DFT results

At the LAK level, wurtzite indium phosphide (P63mc) shows an average electron effective mass of 0.10 mₑ. Experimentally, InP (P63mc) has an electron mass of 0.078 m_e (nanostructure, along c, magneto-photoluminescence up to 29 T).

According to GGA-PBEsol, tetragonal Ti2CaSrO6 (I-42m) (-1.6% biaxial strain in the (001) plane) (remark: doubtful) has an average electron effective mass of 0.84 mₑ.

According to GGA-PBEsol, monoclinic Mn3LiNaO6 (C2) (remark: doubtful: the gap is so narrow that the bands may be inverted) has an average electron effective mass of 2.33 mₑ.

According to GGA-PBEsol, tetragonal Zn4MgO5 (I-4m2) (+1% biaxial strain in the (110) plane) has an average electron effective mass of 0.18 mₑ.

According to GGA-PBE, rhombohedral Al7P2As5 (R3m) (-0.5% biaxial strain in the (0001) plane) (remark: doubtful) has an average electron effective mass of 0.33 mₑ.

According to GGA-PBE, monoclinic ZrGe3O8 (P2/m) (remark: doubtful) has an average electron effective mass of 0.27 mₑ.

According to GGA-PBE, monoclinic ZrGeSi2O8 (P2/m) (+2% biaxial strain in the (100) plane, other dimensions held) has an average electron effective mass of 0.55 mₑ.

At the r²SCAN level, delafossite RhCuO2 (+2.25% shear strain between [0001] and [1-100]) (remark: doubtful) shows an average electron effective mass of 0.56 mₑ.

At the GGA-PBEsol level, Si2N2O (Cmc21) (-0.8% biaxial strain in the (001) plane) shows an average electron effective mass of 0.46 mₑ.

At the GGA-PBE level, monoclinic MoSnO5 (Pm) shows an average electron effective mass of 0.50 mₑ.

According to GGA-PBEsol, monoclinic Al2Ga3BN6 (Cm) (at 2 GPa) has an average electron effective mass of 0.28 mₑ.

According to PW91, Li3Bi (P63/mmc) has an average electron effective mass of 0.28 mₑ.

At the GGA-PBEsol level, KLiTa2O6 (Pmm2) shows an average electron effective mass of 0.47 mₑ.

According to r²SCAN+rVV10, tetragonal VTaSc2O8 (I-4) (-1.5% biaxial strain in the (001) plane) has an average electron effective mass of 3.38 mₑ.

At the GGA-PBEsol level, monoclinic Li2NaF3 (P2/m) (+0.5% biaxial strain in the (010) plane) shows an average electron effective mass of 0.72 mₑ.

At the GGA-PBEsol level, monoclinic VLi7As4 (C2/c) (+2.4% shear strain between [100] and [010]) shows an average electron effective mass of 1.58 mₑ.

According to GGA-PBE, rhombohedral gallium phosphide (R-3m) (at 8 GPa) has an average electron effective mass of 0.27 mₑ. When GaP (F-43m) is measured, the electron mass is 0.25 m_e (n-type, cyclotron mass, B along [100], pulsed-field cyclotron resonance).

At the r²SCAN level, rutile titanium dioxide (remark: doubtful) shows an average electron effective mass of 0.88 mₑ. Experimentally, TiO2 (anatase, I41/amd) has an electron mass of 1 m_e (approximate).

At the rSCAN level, hexagonal AuCs3Se (P63/mmc) shows an average electron effective mass of 0.59 mₑ.

At the GGA-PBE level, monoclinic SnGe6SeTe6 (Cm) (+4.5% uniaxial strain along [100], other dimensions held) shows an average electron effective mass of 0.23 mₑ.

According to SCAN, rhombohedral GaIn3O6 (R3) (-2.4% biaxial strain in the (0001) plane) has an average electron effective mass of 0.21 mₑ.

At the DFT-LDA level, trigonal GeBi3SbTe7 (P3m1) (+2.4% uniaxial strain along [11-20]) (remark: doubtful: the gap is so narrow that the bands may be inverted) shows an average electron effective mass of 0.09 mₑ.

According to GGA-PBEsol, ZrTi3O8 (Immm) (+2% biaxial strain in the (001) plane, other dimensions held) has an average electron effective mass of 1.01 mₑ.

At the r²SCAN level, La4Y2O9 (C2/m) (-0.75% biaxial strain in the (100) plane) shows an average electron effective mass of 1.24 mₑ.